DFT results

- rhombohedral Ga2Al3As4Sb [R3m]: GFN1-xTB (tight binding) cell volume per atom 23.4 Å3/atom
- tetragonal Sr2TiPbO6 [P4/mmm]: DFT-LDA electron band mass 0.19 m₀
- trigonal Al3SbAs2 [P3m1], -3% biaxial strain in the (0001) plane: GLLB-SC m_h* (harmonic average over directions) 0.269 m₀
- rhombohedral K4CrPtF12 [R-3m], +0.5% biaxial strain in the (0001) plane: DFT (PBE) largest local spin magnetic moment μ_spin 1.605 μB, strain-induced change in total energy 0.053 meV/atom, average in-plane stress (tensile positive) 0.131 GPa
- rhombohedral LaN3O6 [R3m], -1.2% biaxial strain in the (0001) plane: DFT (PBEsol) m_h* (harmonic average over directions) 2.562 m₀, strain-induced change in total energy 1.081 meV/atom, average in-plane stress (tensile positive) -1.095 GPa
- Mg3Se2Te [P63mc]: DFT (PBE) m_h* (harmonic average over directions) 0.512 m₀
- tetragonal SiPb [I-4m2]: SevenNet-l3i5 (machine-learned potential) cell volume per atom 25.6 Å3/atom
- In2PAs [P-4m2]: DFT (PBE) (remark: without LO-TO splitting) ω_max(Γ) 277 cm-1
- hexagonal Pr3Co11B4 [P6/mmm]: DFT (PBE) ΔH_f -0.25 eV per atom
- GeBiSbTe4 [R3m], +2% biaxial strain in the (0001) plane: MACE-MPA-0 (machine-learned potential) cell volume per atom 31.8 Å3/atom
- PdPtGeSi [Pm], -2.4% uniaxial strain along [001]: r2SCAN meta-GGA electronic DOS in a window of about ±0.4 eV centered on the Fermi energy 0.253 states/eV per atom, strain-induced change in total energy 5.230 meV/atom, uniaxial tensile stress (negative in compression) -4.463 GPa
- 2H-tungsten(IV) selenide, -1.2% uniaxial strain along [0001]: GFN1-xTB (tight binding) strain-induced change in total energy 0.681 meV/atom, uniaxial tensile stress (negative in compression) -1.036 GPa
- Ga3AlN4 [R3m]: DFT (PBEsol) electron band mass 0.19 m₀
- MnPtNi6 [Fm-3m], +2.4% biaxial strain in the (111) plane, other dimensions held: DFT (PBEsol) electronic DOS in a window of about ±0.2 eV centered on the Fermi energy 1.190 states/eV per atom, spin polarization around the Fermi energy -50.17 %, largest local spin magnetic moment μ_spin 3.535 μB, strain-induced change in total energy 19.56 meV/atom, average in-plane stress (tensile positive) 11.03 GPa
- trigonal Ti2NbN3 [P-3m1], +2.4% biaxial strain in the (0001) plane, other dimensions held: DFT-LDA electronic DOS in a window of about ±0.2 eV centered on the Fermi energy 0.506 states/eV per atom
- tetragonal Pb2SnTi3O9 [P4/mmm]: DFT (PBEsol) calculated minimum direct band gap 1.274 eV
- trigonal PbSi7C8 [P3m1]: MACE-MPA-0 (machine-learned potential) cell volume per atom 11.5 Å3/atom
- monoclinic SnSi5C6 [Cm], +2.4% biaxial strain in the (001) plane: DFT (PBEsol) electron band mass 0.46 m₀
- Cd2SeTe [R3m], +3% biaxial strain in the (0001) plane, other dimensions held: vdW-DF2 strain-induced change in total energy 14.12 meV/atom, average in-plane stress (tensile positive) 1.920 GPa
- Li14MnCoO9 [P3]: PBE+U net spin moment 0.32 μB per atom
- rhombohedral CdZnSn2O6 [R3]: DFT (PBEsol) cell volume per atom 12.1 Å3/atom
- trigonal magnesium tin nitride [P3m1]: DFT (PBEsol) cell volume per atom 14.0 Å3/atom
- hexagonal HfAuGa [P-6m2], +4.5% biaxial strain in the (0001) plane: vdW-DF-C09 (remark: doubtful) cell volume per atom 18.6 Å3/atom
- HgMgSeTe [P4/mmm]: r2SCAN meta-GGA (remark: doubtful: it includes the strain energy of another functional's geometry) ΔH_f -0.59 eV per atom
- 3R-copper indium oxide, +1.5% biaxial strain in the (11-20) plane: HSEsol calculated minimum direct band gap 2.402 eV
- trigonal GaAlNAs [P3m1]: revPBE electronic DOS in a window of about ±0.2 eV centered on the Fermi energy 0.140 states/eV per atom
- orthorhombic La2Ag3Pd3Al4 [Amm2]: DFT (PBE) electronic DOS in a window of about ±0.4 eV centered on the Fermi energy 0.539 states/eV per atom
- monoclinic Ge3Cl8 [P2_1/c], +1.6% uniaxial strain along [010]: rev-vdW-DF2 cell volume per atom 24.6 Å3/atom
- monoclinic Nb2CrSe4 [C2/m], +2% uniaxial strain along [100]: GFN1-xTB (tight binding) cell volume per atom 17.3 Å3/atom [lab value: unstrained Nb2CrSe4 (C2/m): volume = 19.17 Å³/atom (diffraction)]
- tetragonal Ta3Mo3N4 [P4mm], +1% uniaxial strain along [110]: LDA (VWN) electronic DOS in a window of about ±0.2 eV centered on the Fermi energy 0.350 states/eV per atom
- Ga3PAs2 [I-4m2], on the lattice of In3PAs2: PET-OMAD-S (machine-learned potential) G_VRH 30.35 GPa, Young's modulus E in the Hill approximation 60.90 GPa, C11 62.67 GPa, C12 -4.83 GPa, C13 3.22 GPa, C33 55.36 GPa
- triclinic Ga2ScAlO6 [P1], +1.5% biaxial strain in the (100) plane, other dimensions held: PBE0+D3(BJ)-ATM calculated minimum direct band gap 5.596 eV